Li3Al2GaO6 (C2/m) | PBEsol | volume 7.8 Å³ per atom
Ge2N2O (Cmc21) | PET-OMAD-S (machine-learned potential) | volume 13.8 Å³ per atom [measured: volume 13.68 Å³/atom (diffraction)]
rock-salt indium mononitride | r²SCAN | volume 12.6 Å³ per atom [measured: InN (P63mc): volume 15.39 Å³/atom (diffraction)]
ordered PbSe0.2Te0.8 (C2/m) | PET-MAD-S 1.6 (machine-learned potential) | volume 34.0 Å³ per atom
zirconium diarsenide (Pnma) | PET-OMat-S (machine-learned potential) | volume 19.3 Å³ per atom [measured: volume 18.87 Å³/atom (diffraction)]
full-Heusler MnCo2Si | PBEsol | volume 10.8 Å³ per atom [measured: volume 11.09 Å³/atom (diffraction)]
HfSnS4 (C2/m) | PBE+D3(BJ) | volume 22.3 Å³ per atom
BiSbTe3 (R3m) | SevenNet-0+D3(BJ) (machine-learned potential) | volume 32.4 Å³ per atom
ordered Ge1.5Si1.5N4 (R-3m) | MACE-MPA-0 (machine-learned potential) | volume 9.3 Å³ per atom
CoFe (P-6m2) | MACE-MPA-0 (machine-learned potential) | volume 11.6 Å³ per atom [measured: CoFe (Pm-3m): volume 11.66 Å³/atom (diffraction)]
Co9Ag2Cu (Pm) | PBEsol | volume 11.6 Å³ per atom
germanium (Ia-3) | r²SCAN | volume 21.1 Å³ per atom [measured: Ge (Fd-3m): volume 22.63 Å³/atom (298 K, diffraction)]